First-principles data

Task: estimate the OFR2 result for Pb5SnZnTe7 (R3m) (remark: doubtful: it includes the strain energy of another functional's geometry).
Answer: formation energy -0.37 eV/atom

Task: estimate the vdW-DF-cx result for cubic PdFe (Pm-3m, #221) (remark: not the ground state).
Answer: formation energy 0.11 eV/atom

Q: What does DFT (PBEsol) give for tetragonal CuIrTi2Hf2 (P4/mmm, #123)?
A: The formation energy is -0.40 eV/atom.

Task: estimate the rVV10 result for trigonal ordered SnS1.5Te0.5 (P3m1, #156).
Answer: formation energy -0.34 eV/atom

Q: What does PET-MAD-S 1.6+D3(BJ) (machine-learned potential) give for BaAu2F12 (P-4m2)?
A: The formation energy is -1.71 eV/atom.

Task: estimate the MACE-MPA-0 (machine-learned potential) result for monoclinic Ni2Pt6Ta (C2/m, #12).
Answer: formation energy -0.36 eV/atom

Task: estimate the WC result for Ba6HfSn3O14 (Amm2) (remark: doubtful: it includes the strain energy of another functional's geometry).
Answer: formation energy -2.72 eV/atom

Task: estimate the WC result for orthorhombic MoTaCr2C4 (Pmm2, #25) (remark: doubtful: it includes the strain energy of another functional's geometry).
Answer: formation energy -0.09 eV/atom

Q: What does r2SCAN meta-GGA give for L21 GaCo2Fe?
A: The formation energy is -0.28 eV/atom.
Measurements on it find a formation enthalpy of -103 kJ/mol (give or take 0.027, at 298 K, by direct synthesis calorimetry).

Task: estimate the r2SCAN meta-GGA result for tetragonal RuHf2 (I4/mmm, #139).
Answer: formation energy -0.53 eV/atom

Q: What does r2SCAN meta-GGA give for hexagonal ZrHfSiP (P-6m2, #187)?
A: The formation energy is -1.06 eV/atom.

Task: estimate the r2SCAN meta-GGA result for AgMn2GaSe4 (I-42m) (remark: not the ground state).
Answer: formation energy -0.73 eV/atom